Calculated properties

At the DFT (PBEsol) level, Rb2Ag2HfTe4 (C2/m) (-1% biaxial strain in the (001) plane) shows an energy relative to the unstrained structure of 1.251 meV atom⁻¹ and an average of the two in-plane principal stresses (tension taken as positive) of -0.642 GPa.
According to r²SCAN-L, Te (P3121) (+1.2% uniaxial strain along [0001]) has an average volume per atom of 36.5 Å^3/atom. In the lab, unstrained Te (P3121) shows a volume of 34.00 Å³/atom (diffraction).
At the DFT (PBEsol) level, Mg4SSe6Sn4Te (Cm, no. 8) (on the lattice of Mg4Zn4TeSSe6) (remark: doubtful: the gap is so narrow that the bands may be inverted) shows an electron effective mass of 0.51 m_0.
According to r2SCAN meta-GGA, Sr4Zn (I4/mmm, no. 139) (-1.2% biaxial strain in the (100) plane) has an average volume per atom of 43.7 Å^3/atom.
According to DFT (PBEsol), Al4AsGaP4 (R3m, no. 160) (+2.4% shear strain between [0001] and [11-20]) has a strong-absorption edge at α = 10 × 10⁴ cm⁻¹ of 2.928 eV, an optical reflectance for 589 nm light of 31.44 %, an optical constant n at 589 nm of 3.552, an absorption index k at 589 nm of 0.045, an optical constant n at 193 nm of 1.212 and an absorption index k at 193 nm of 2.777.
At the HSE06 hybrid DFT level, C4CsCu2K (P4/mmm, no. 123) shows a computed E_gap of 3.06 eV.
According to DFT (PBEsol), Pd3Cu2In2 (R-3m) (+0.5% biaxial strain in the (0001) plane) has a density of states N(E) averaged over approximately E_F ± 0.2 eV of 0.361 states/eV per atom, an energy relative to the unstrained structure of 0.713 meV atom⁻¹ and an average of the two in-plane principal stresses (tension taken as positive) of 1.462 GPa.
At the HSE06+BSE level, OII-HfO2 shows a 589 nm refractive index with excitonic contributions included of 2.347. When HfO2 (phase not stated) is measured, the refractive index is 1.95 (infrared).
According to r2SCAN meta-GGA, InLuSr2Te4 (P2/m, no. 10) has an average Lu-site bond length (6 nearest neighbors) of 3.109 Å.
At the r2SCAN meta-GGA level, Ag3Ni3Sn2 (P4mm, no. 99) (-3.6% biaxial strain in the (001) plane) shows a density of states N(E) averaged over approximately E_F ± 0.2 eV of 0.574 states/eV per atom and an average of the two in-plane principal stresses (tension taken as positive) of -1.521 GPa.
According to HSE06 hybrid DFT, Al3Cu2 (P-3m1, no. 164) (-0.8% biaxial strain in the (10-10) plane) has a computed E_gap of 0.00 eV.
At the r²SCAN-L level, MgCrRh2 (P4/mmm) shows a formation enthalpy of -0.30 eV/atom.
According to HSE06+BSE, CaO2Sr (P-3m1, no. 164) has a lowest direct exciton binding energy of 0.628 eV and a 589 nm refractive index with excitonic contributions included of 2.021.
At the DFT-LDA level, Hf2MnS3Se3 (Cm, no. 8) shows a maximum atom-resolved spin moment of 3.097 μ_B.
According to PET-OMat-S (machine-learned potential), TaMoC2 (P-6m2) has an average volume per atom of 11.0 Å^3/atom.
According to SCAN+rVV10, MoTa6 (I4/mmm, no. 139) has a computed E_gap of 0.00 eV.
According to rSCAN, Co2GaGe (Fm-3m, no. 225) (remark: doubtful: it includes the strain energy of another functional's geometry) has a formation enthalpy of -0.09 eV/atom.
According to MACE-MPA-0+D3(BJ) (machine-learned potential), InGa3Al4N2P6 (Cm) has an average volume per atom of 18.6 Å^3/atom.
At the DFT (PBEsol) level, Mn2NbNiO6 (P1, no. 1) shows a lowest optical-branch frequency at the BZ center (negative for an imaginary mode) of 138.9 1/cm.
According to r2SCAN meta-GGA, WCrSi3C5 (P3m1) (on the lattice of WTiSi3C5) has a magnetic moment of 0.19 μB/atom.
According to r2SCAN meta-GGA, Ba2GaInO5 (Cm, no. 8) has a cell parameter a of 11.37 Å, a b-axis lattice constant of 4.229 Å, a c-axis length of 6.292 Å, a crystallographic density D_x of 6.152 g cm⁻³, a nearest-neighbor distance averaged over all atoms of 2.101 Å and an angle between the a and c axes of the conventional cell of 105.8 deg.
At the TASK level, HgSSeZn (P6_3mc, no. 186) shows a direction-averaged hole mass m_h (harmonic mean) of 0.328 m_0.
At the r2SCAN meta-GGA level, CoPd3Sn4 (P-3m1, no. 164) (on the lattice of CoCu3Sn4) shows a density of states N(E) averaged over approximately E_F ± 0.2 eV of 0.428 states/eV per atom, a G_Hill of 49.01 GPa, a VRH Young's modulus of 134.1 GPa, a second-order elastic constant C11 of 200.1 GPa, a second-order elastic constant C12 of 154.0 GPa and a second-order elastic constant C13 of 124.5 GPa.
At the OFR2 level, MoTi (Fd-3m, no. 227) shows an average volume per atom of 15.7 Å^3/atom.